DFT results

| compound | symmetry | case | method | remark | result | measured |
|---|---|---|---|---|---|---|
| Bi₂AsTe | R3̄m | - | r2SCAN+rVV10 | - | formation energy -0.04 eV/atom | - |
| Cd2In2O5 | R3m | start: HSE06 | G0W0@HSE06 | - | least direct gap by G0W0 from HSE06 2.23 eV; excess of the least direct gap over the band gap by G0W0 from HSE06 0.00 eV | - |
| cadmium orthogermanate | R3̄ | - | r2SCAN | - | volume 14.9 Å³/atom | Cd2GeO4 (Pnma): volume 13.54 Å³/atom (diffraction) |
| MgPd₂Sn₂ intermetallic | Pmmn | (102) facet | r2SCAN | - | surface energy 0.91 J/m2 | - |
| Ba₁₁Sr₄CdO₁₆ (barium strontium cadmium oxide) | I4/mmm | (001) facet | r2SCAN | - | surface energy 0.44 J/m2 | - |
| MnCoGa | I4mm | (110) surface | r2SCAN | on (110), next to Co and Mn | energy of H2's fragments side by side in r2SCAN -0.74 eV | - |
| wurtzite MgSe | P63mc | neutral Mg vacancy | r2SCAN+rVV10 | - | change of the net moment by a vacancy 0.00 μB | - |
| Zr₈Ge₇SiO₃₂ | I4̄ | - | HSE06 | - | volume 10.3 Å³/atom | - |
| TmCoSi (thulium cobalt silicide) | P4/nmm | - | r2SCAN | 4f moments left out | net magnetic moment 0.00 μB/atom | - |
| CsGaS₂-mC16 | C2/c | gap: HSE06, wavelength: 589, thickness: 500 | an independent-particle absorption spectrum (r2SCAN, shifted to HSE06's gap) | - | calculated height of the onset of absorption above the band gap 0.24 eV; refractive index at 589 nm 2.01; birefringence at 589 nm 0.121 | - |
| CuTa₂S₄ (copper tantalum sulfide) | P3m1 | - | optB86b-vdW | - | formation energy -0.99 eV/atom | - |
| cubic potassium tantalum oxide | - | (100) facet | r2SCAN | may be polar | surface energy 1.56 J/m2 | - |
| ilmenite-type zinc metagermanate | - | pH: 7 | a Pourbaix diagram (r2SCAN, with tabulated energies of ions and oxides) | - | driving force to decompose in water at pH 7 and 1.23 V 0.04 eV per atom; share of its atoms other than O and H that dissolve or leave as gas at pH 7 and 1.23 V 100 %; volume of the solids with oxygen that it turns into at pH 7 and 1.23 V, over its own 0.0 | - |
| Sr7Al12WO24Se2 | Cm | - | r2SCAN | - | density 3.45 g/cm³; energy above competing phases 126 meV/atom; cohesive energy 6.03 eV/atom | - |
| BaCe₂EuO₆ (barium cerium europium oxide) | Pmc2₁ | - | HSE06 | the magnetic order is undecided | net magnetic moment 0.70 μB/atom | - |
| MnCoGe | Pnma | - | r2SCAN | - | density 7.96 g/cm³; energy above competing phases 21 meV/atom; cohesive energy 4.17 eV/atom; states at Fermi level 0.16 per eV per atom | - |
| CuAl(SO4)2 | C2/m | - | r2SCANh | - | calculated least direct gap 4.48 eV; density 3.14 g/cm³; energy above competing phases 39 meV/atom | - |
| Cd₃Te₂S | P3m1 | - | r2SCAN+rVV10 | - | density 5.53 g/cm³; energy above competing phases 45 meV/atom; cohesive energy 2.56 eV/atom | - |
| Cd₃Zn₂TeSe₄ | Imm2 | - | r2SCAN+rVV10 | - | density 5.64 g/cm³; energy above competing phases 29 meV/atom; cohesive energy 2.76 eV/atom | - |
| K₃SeI | Pnma | (010) facet | r2SCAN+rVV10 | - | surface energy 0.23 J/m2 | - |
| Fe4Al3Si | I4/mmm | (112) surface | r2SCAN | - | surface energy 1.87 J/m2 | - |
| MgSn₂B₂O₈ | P1̄ | - | r2SCAN+rVV10 | - | density 4.96 g/cm³; energy above competing phases 254 meV/atom; cohesive energy 5.54 eV/atom | - |
| Ag16Mg7HgO32 | I-4 | no spin | r2SCAN | - | density 6.66 g/cm³; cohesive energy 3.42 eV/atom | - |
| FeSb₃O₇ | P2₁ | - | r2SCAN+rVV10 | - | bulk modulus 92 GPa | - |